First-principles data

* Mn3Cs2S4 (Ibam, No. 72): HSE06 volume 27.5 Å³ per atom [expt.: volume 26.86 Å³/atom (diffraction)]
* NiSe4 (P2/m, No. 10): r2SCAN+rVV10 (remark: the magnetic order is undecided) largest atomic moment 0.80 μB, magnetisation 0.00 T, size of the spin polarisation at Fermi level 0.00 %, lead of parallel spins over the best other order -2 meV per magnetic atom